DFT results

When orthorhombic Mo2AlNi [#65] is calculated with r2SCAN, the net spin moment is 0.1 μB/atom. We ran PET-OMAD-S (machine-learned potential) on Hf3SiO8 [Immm] and found that its transverse acoustic velocity v_T in polycrystalline form is 3.502 km/s and its Debye temperature from elastic constants is 520.6 K. We ran PBEsol on HfZrV10 [C2/m] (-0.8% biaxial strain in the (001) plane) and found that its density of states N(E) averaged over approximately E_F ± 0.4 eV is 1.611 states/eV per atom, its strain energy per atom is 0.710 meV atom⁻¹ and its mean biaxial stress (tension positive) is -1.015 GPa. When rhombohedral CoRh3O8 [#166] is calculated with LDA, the net spin moment is 0.0 μB/atom. When AuZn2AlTe4 [I-42m] is calculated with PET-OMat-S (machine-learned potential), the Voigt–Reuss–Hill shear modulus is 19.40 GPa, the modulus of elasticity (Hill average) is 50.84 GPa, the elastic stiffness constant C11 is 61.62 GPa, the elastic stiffness constant C12 is 36.79 GPa, the elastic stiffness constant C13 is 36.60 GPa and the elastic stiffness constant C33 is 59.07 GPa. We ran MACE-MPA-0 (machine-learned potential) on tetragonal AgLaPt [#129] and found that its elastic stiffness constant C44 is 32.15 GPa, its isotropic Poisson ratio (VRH) is 0.338, its longitudinal acoustic velocity (polycrystalline average) is 3.297 km/s, its transverse acoustic velocity v_T in polycrystalline form is 1.633 km/s and its Debye temperature from elastic constants is 191.3 K. When monoclinic NaLi3H4Se4 [#5] is calculated with r2SCAN, the avg. distance from Li to its 12 NNs is 3.120 Å and the avg. distance from Na to its 12 NNs is 3.119 Å. When tetragonal Fr2WOCl5 [#107] is calculated with HSE06, the lowest optical-branch frequency at the BZ center (negative for an imaginary mode) is 21.04 cm^-1. When monoclinic HgBeZn2S2Se2 [#3] (+4.5% [001]/[010] shear strain) is calculated with LDA, the calculated min. direct gap is 0.912 eV. We ran rigid-ion Morse (force field) on orthorhombic zinc tin trioxide [#38] (remark: without LO-TO splitting) and found that its ω_max(Γ) is 813 cm^-1. When Ba3V2O8 (R-3m) at ambient pressure is measured, the band gap is 3.8 eV (powder, diffuse reflectance). When gurimite (barium orthovanadate) (under an applied pressure of 4 GPa) is calculated with B1WC, the calculated VBM–CBM gap is 5.3 eV. When In4Sb3P [Cm] (+2% uniaxial strain along [001]) is calculated with HSE06, the calculated VBM–CBM gap is 0.0 eV.